Simulation summary

Experimentally, ZnCu (Pm-3m) has a volume of 12.77 Å³/atom (diffraction).
Q: What does DFT (PBE) give for β′-ZnCu?
A: The volume per atom is 13 Å^3/atom.